First-principles data

With HSE06, we obtain for Ca$_{3}$AsF$_{3}$ [P2$_{1}$/m] (remark: without LO-TO splitting) a highest optical phonon frequency at Γ of 446 cm⁻¹.
Calculations on 3R-WS2 [R3m] (+1.2% uniaxial strain along [1-100]) with rev-vdW-DF2 (remark: without LO-TO splitting) yield a highest optical phonon frequency at Γ of 423 cm⁻¹. Measurements on unstrained WS2 (P63/mmc) find a highest zone-centre phonon of 438.3 cm⁻¹ (powder, 300 K, infrared reflectance).
Calculations on HgGeF$_{6}$ [R$\bar{3}$] with PBEsol (remark: without LO-TO splitting) yield a highest optical phonon frequency at Γ of 604 cm⁻¹.
With HSE06, we obtain for Ca$_{4}$N$_{2}$ClI [P$\bar{6}$m2] (pressure: 2 GPa) (remark: without LO-TO splitting) a highest optical phonon frequency at Γ of 511 cm⁻¹.